Simulation summary

| formula | symmetry | case | measured | theory | cell volume per atom [Å^3/atom] |
|---|---|---|---|---|---|
| silver gallium diselenide (AgGaSe2) | P-4m2 | - | AgGaSe2 (I-42d): volume 24.26 Å³/atom (diffraction) | DFT (r2SCAN) | 24.8 |
| SnPbGe2Si8 | P1 | -1.2% biaxial strain in the (010) plane | - | DFT (r2SCAN) | 22.5 |